Simulation summary

At the PBE level, a (010) slab of TlTaS₃ (Pnma, orthorhombic) (thickness t = 3.5 Å) shows an ionisation energy of 6.37 eV.

According to HSE06, a (112̄0) slab of delafossite LaCuO₂ (thickness t = 7.6 Å) has an ionisation energy of 4.75 eV.

At the PBEsol level, a (112̄0) slab of MgHgZn₂S₄ (P3m1, trigonal) (thickness t = 3.9 Å) shows an ionisation energy of 6.18 eV.

According to HSE06@PBE, a (110) slab of cubic aluminium phosphide (thickness t = 3.9 Å) has an ionisation energy of 6.56 eV.

At the r²SCAN level, a (111) slab of Li₃As (lithium arsenide) (Pm3̄m, cubic) (thickness t = 6.8 Å) shows an ionisation energy of 3.83 eV.

According to HSE06@PBE, a (010) slab of wurtzite-derived zinc silicon nitride (thickness t = 9.5 Å) has an ionisation energy of 7.10 eV.

According to PBEsol, a (110) slab of zinc-blende SiGe (13.7 Å thick hydrogen-passivated film) has an ionisation energy of 4.41 eV.

According to PBE, a 2D slab of SnGeSe₂ (remark: doubtful) has an ionisation energy of 4.79 eV.

According to PBEsol, a (110) slab of chernovite (yttrium arsenate) (thickness t = 5.0 Å) has an ionisation energy of 7.62 eV.

At the PBEsol+D3(BJ) level, a phosphorus atom occupying an oxygen lattice site in a sheet of SnO₂ (stannic oxide) (P doping level: 4.17%) (remark: doubtful) shows an ionisation energy of 7.22 eV.

According to HSE06, the (11-20) surface of GaVC2 (P63mc) (6.6 Å film) has an ionisation energy of 4.95 eV.

At the r²SCAN level, a (100) slab of CdSnO₃ (cadmium metastannate) (C2/m, monoclinic) (thickness t = 11.6 Å) shows an ionisation energy of 7.21 eV.

At the rVV10 level, a 2D slab of SnGeSSe (Pm, monoclinic) (thickness of 4 layers) (remark: doubtful) shows an ionisation energy of 5.08 eV.

According to LDA, a 2D slab of WSSe (Cm, monoclinic) (thickness of 2 layers) (remark: doubtful) has an ionisation energy of 5.07 eV.

At the r²SCAN level, a (101̄0) slab of LiCaP (P6̄2m, hexagonal) (thickness t = 18.0 Å) shows an ionisation energy of 2.95 eV.

As measured, AlN (P63mc) has an ionisation energy of 9.5 eV (air-exposed epitaxial film, unchanged after sputter and anneal, synchrotron ARUPS). According to PBEsol, the (110) surface of AlN (F-43m) (9.3 Å film) has an ionisation energy of 5.73 eV.

Experiment gives SiO2 (amorphous) an ionisation energy of 9.4 eV. According to PW91, the (10-10) surface of alpha-quartz SiO2 (P3121) (5.7 Å film) has an ionisation energy of 8.68 eV.

At the PBE level, a (010) slab of TaNbO₅ (P2₁/m, monoclinic) (thickness t = 3.9 Å) shows an ionisation energy of 6.77 eV.

According to PBE, a 2D slab of ZrSn₂SeS₅ (remark: doubtful) has an ionisation energy of 6.35 eV.

According to rev-vdW-DF2, a bromine atom occupying a chlorine lattice site in a sheet of CdCl₂ (cadmium(II) chloride) (1 out of 24) has an ionisation energy of 8.05 eV.

At the WC level, a 2D slab of CdI2-type hafnium diselenide (thickness of 4 layers) shows an ionisation energy of 5.61 eV.

At the HSE06@PBE level, a (0001) slab of β-silicon nitride (P6₃/m, hexagonal) (thickness t = 4.4 Å) shows an ionisation energy of 6.75 eV.

At the PBEsol level, the (11-20) surface of PbSnSSe (R3m) (4.2 Å film) shows an ionisation energy of 4.72 eV.

Experimentally, GeSe (orthorhombic (GeS-type, Pnma)) has an ionisation energy of 5.47 eV (photoemission). According to rev-vdW-DF2, a sheet of α-GeSe (Pnma) (2 layers) has an ionisation energy of 4.70 eV.